Calculated properties

cubic RhSb₃ (Im3̄, No. 204); DFT (r2SCAN); mean Bader charge (Rh) -0.60 e; mean Bader charge (Sb) 0.20 e
CuAu4Al (Cmmm); DFT (r2SCAN); mean Bader charge (Cu) 0.37 e; mean Bader charge (Au) -0.60 e; mean Bader charge (Al) 2.03 e
tetragonal Fe₃Co (I4/mmm, No. 139); DFT (r2SCAN); interband ε2 (0.5 eV) 40; interband ε2 (0.75 eV) 31; interband ε2 (1 eV) 22; interband ε2 (1.25 eV) 22; interband ε2 (1.5 eV) 23; interband ε2 (2 eV) 20
tetragonal Nb₅Pt₄Zn (P4/mmm, No. 123); DFT (r2SCAN); states at the Fermi level per eV per atom of its element (Nb 4d) 0.70; states at the Fermi level per eV per atom of its element (Pt 5d) 0.30; states at the Fermi level per eV per atom of its element (Zn 3d) 0.021
monoclinic Pb₃In₂Cl₈ (C2/m, No. 12); hybrid DFT (HSE06); calculated least direct gap 2.85 eV; calculated band gap with spin-orbit coupling 2.46 eV; calculated least direct gap with spin-orbit coupling 2.46 eV
orthorhombic Y₃Mg₉Rh₂ (Immm, No. 71); DFT (r2SCAN); electrons per atom (filled shells, Y 4d) 2.5; band centre from the Fermi level (filled shells, Y 4d) -1.54 eV; electrons per atom (filled shells, Rh 4d) 8.8; band centre from the Fermi level (filled shells, Rh 4d) -2.29 eV
MgTi2O5 (C2/c); DFT (r2SCAN); formation energy -3.25 eV/atom [observed: MgTi2O5 (Cmcm): formation enthalpy -2509 kJ/mol, or -3.251 eV/atom (298 K, NIST-JANAF thermochemical tables)]
monoclinic Cs₂Ac₂US₆ (C2/m, No. 12); r2SCAN+rVV10; calculated least direct gap 0.87 eV; calculated band gap with spin-orbit coupling 0.72 eV
hexagonal LaPt₂Au₃ (P6/mmm, No. 191); DFT (r2SCAN); states at Fermi level with spin-orbit coupling 0.23 per eV per atom
LaPdAu (Cmcm); DFT (r2SCAN); wavelength (dip in reflectance) 440 nm; reflectance (dip in reflectance) 37 %
cubic NaCe₃Se₄ (Pm3̄m, No. 221); r2SCAN+rVV10; states at the Fermi level per eV per atom of its element (Ce 5d) 0.57; states at the Fermi level per eV per atom of its element (Ce 4f) 0.49; states at the Fermi level per eV per atom of its element (Se 4p) 0.033
orthorhombic LiSrPu₂N₄ (Cmcm, No. 63); DFT (r2SCAN); states at Fermi level with spin-orbit coupling 0.34 per eV per atom
monoclinic Fe₂VS₃ (P2₁/m, No. 11); r2SCAN+rVV10; electrons per atom (filled shells, Fe 3d) 6.5; band centre from the valence band top (filled shells, Fe 3d) -3.18 eV; electrons per atom (filled shells, V 3d) 3.9; band centre from the valence band top (filled shells, V 3d) -2.24 eV; electrons per atom (filled shells, S 3p) 4.7; band centre from the valence band top (filled shells, S 3p) -4.07 eV
hexagonal Zr₆TiBi₂ (P6̄2m, No. 189); DFT (r2SCAN); mean Bader charge (Zr) 0.76 e; mean Bader charge (Ti) -1.11 e; mean Bader charge (Bi) -1.71 e
monoclinic Na₅Ca₂Al(PO₄)₄ (Cc, No. 9); DFT (r2SCAN); formation energy -2.74 eV/atom
monoclinic NiBi₂ (C2/m, No. 12); DFT (r2SCAN); elastic constant (C11) 64.2 GPa; elastic constant (C12) 23.1 GPa; elastic constant (C13) 24.2 GPa; elastic constant (C22) 101 GPa; elastic constant (C23) 39.0 GPa; elastic constant (C33) 72.5 GPa